Calculated properties

We ran DFT-PBEsol on V2Li2O3Te3 in No. 146 and found that its magnetic moment per atom is 0.4 μ_B/atom. We ran DFT-PBE on tetrataenite (NiFe) (uniaxially strained by -3% along [110]) and found that its magnetic moment per atom is 1.6 μ_B/atom. Measurements on unstrained NiFe (alloy, Fm-3m) find a saturation moment per atom of 1.64 μB (magnetic induction). When Ba2HgCoO4 in P4/mmm is calculated with DFT-PBEsol, the magnetic moment per atom is 0.2 μ_B/atom. When Sc2Mn21C6 in Fm-3m is calculated with DFT-PBE, the magnetic moment per atom is 0.6 μ_B/atom. When NiCo7Fe8 in No. 123 is calculated with DFT-PBE, the magnetic moment per atom is 2.2 μ_B/atom. We ran AM05 on calcite-type VBO3 in No. 167 (opposite spins on successive (0001) layers) and found that its magnetic moment per atom is 0.0 μ_B/atom. Experiment gives VBO3 (R-3c) a net moment of 0.362 μB/atom (from static magnetisation). When MnTe in No. 225 is calculated with DFT-HSE06, the magnetic moment per atom is 2.4 μ_B/atom. When a sheet of SbVSe4 is calculated with RPBE, the magnetic moment per atom is 0.2 μ_B/atom.